## Ir1 P2 Ru1 [P2₁/m, #11]
DFT (r2SCAN) results
bulk modulus K: 205 GPa

## Al3 La4 O10 [I4/mmm, #139]
DFT (r2SCAN) results
bulk modulus K: 195 GPa

## CsHf4Ta2N9 [P-1]
DFT (r2SCAN) results
bulk modulus K: 80 GPa

## Ir1 La1 O5 [P1̄, #2]
DFT (r2SCAN) results
bulk modulus K: 68 GPa

## Fe1 O4 W1 [Cmmm, #65]
r²SCAN+U results
bulk modulus K: 230 GPa
experiment: Fe1 O4 W1 (P2/c): bulk modulus = 136 GPa (powder, high-pressure XRD to 20 GPa)

## As2 Li2 O1 Ti2 [I4/mmm, #139]
DFT (r2SCAN) results
bulk modulus K: 75 GPa

## B2 Mo1 O6 [C2, #5]
r²SCAN+U results
bulk modulus K: 61 GPa

## Mg8 N12 Nb1 Sb3 [P2, #3]
DFT (r2SCAN) results
bulk modulus K: 172 GPa

## PdHf18Sn5O48 [C2]
DFT (r2SCAN) results
bulk modulus K: 190 GPa

## Ba3 Ca3 Cu1 Sb2 [P6̄2m, #189]
DFT (r2SCAN) results
bulk modulus K: 29 GPa

## Re5Al8 [I4/m]
DFT (r2SCAN) results
bulk modulus K: 196 GPa

## Ti4WGe5Sb5 [P4/nmm]
DFT (r2SCAN) results
bulk modulus K: 115 GPa

## Ir1 Zr1 [Cmcm, #63]
DFT (r2SCAN) results
bulk modulus K: 200 GPa

## Mg2Al6B2C5 [R-3c]
DFT (r2SCAN) results
bulk modulus K: 154 GPa

## Ca6 Ge5 Ni1 [P2₁/m, #11]
DFT-PBEsol results
bulk modulus K: 48 GPa

## C9 Hf13 N7 Ta2 W1 [P4/mmm, #123]
DFT (r2SCAN) results
bulk modulus K: 271 GPa

## C5 Hf1 Nb1 Ta1 Ti2 [Cm, #8]
DFT (r2SCAN) results
bulk modulus K: 282 GPa

## Ac1 Ba5 O18 Ta4 Zn2 [P2/m, #10]
DFT (r2SCAN) results
bulk modulus K: 157 GPa

## Ag1 Ba1 P1 [P6₃/mmc, #194]
r²SCAN+rVV10 results
bulk modulus K: 59 GPa

## Sc4V6C9 [Cm]
DFT (r2SCAN) results
bulk modulus K: 214 GPa

## Li1 N5 Ta3 Ti1 [C2/m, #12]
DFT (r2SCAN) results
bulk modulus K: 285 GPa

## Ca6 Co1 Fe1 O24 Se8 [I4̄, #82]
r²SCAN+U results
bulk modulus K: 51 GPa

## Co2 In1 Sc2 [P4/mbm, #127]
DFT (r2SCAN) results
bulk modulus K: 91 GPa

## Ge4 In3 O14 Tl1 [R3̄m, #166]
DFT (r2SCAN) results
bulk modulus K: 223 GPa